[DFT (PBEsol)] Ni2Au2In (C2/c): lattice constant a = 7.104 Å, lattice constant b = 12.51 Å, lattice constant c = 4.386 Å
[r2SCAN meta-GGA] LaYPS (R3m), Se_S, 1-in-7 replacement: lattice constant a = 4.096 Å, lattice constant c = 20.26 Å, mean distance from the doped site to its 6 nearest neighbours = 2.986 Å, change in volume per atom = 0.856 %
[SCAN] Ca2Rh3PtSn4 (P-4m2): density of states within about 0.4 eV of the Fermi level = 0.531 states/eV per atom
[r2SCAN meta-GGA] Hf2ZrIrAu2Al3 (Amm2), neutral Zr vacancy, 36-atom cell: density of states within about 0.4 eV of the Fermi level = 0.518 states/eV per atom
[r2SCAN meta-GGA] Co6Pd (I4/mmm): net moment = 1.65 μB per atom
[WC] LiNbO3-type TiNiO3 (remark: not the ground state): net moment = 0.40 μB per atom [lab value: TiNiO3 (R-3): saturation moment per atom 0.446 μB (in a saturating field, 1.5 K, pulsed-field magnetisation)]
[HSE06 hybrid DFT] Ba2IrPdIn4(010) surface (Amm2), 4.5 Å thin film: theoretical band gap = 0.00 eV
[HSE03] TiMo2(0001) surface (P-3m1), 8.3 Å thin film (remark: doubtful: it includes the strain energy of another functional's geometry): surface energy = 3.58 J/m²
[HISS+SOC] chalcopyrite CdSiP2(110) surface, 14.0 Å thin film: theoretical band gap = 2.08 eV [lab value: bulk CdSiP2 (I-42d): band gap 2.2 eV]
[r2SCAN meta-GGA] α-SnO, Mn_Sn, 1-in-16 replacement: density of states within about 0.4 eV of the Fermi level = 0.023 states/eV per atom, spin polarisation near the Fermi level = -0.07 %, net spin moment of the cell = 5 μB, largest spin moment on one atom = 4.224 μB
[r2SCAN meta-GGA] Co3Si(101) surface (I4/mcm), 6.0 Å thin film: density of states within about 0.2 eV of the Fermi level = 0.727 states/eV per atom, spin polarisation near the Fermi level = -40.61 %, largest spin moment on one atom = 1.780 μB
[r2SCAN meta-GGA] La6Sb2AsTe3 (P-1), As_Sb^{0}, calculated in a cell of 36 atoms: mean outward shift of the defect site's first shell of neighbours = -0.118 Å, largest shift of a host atom = 0.132 Å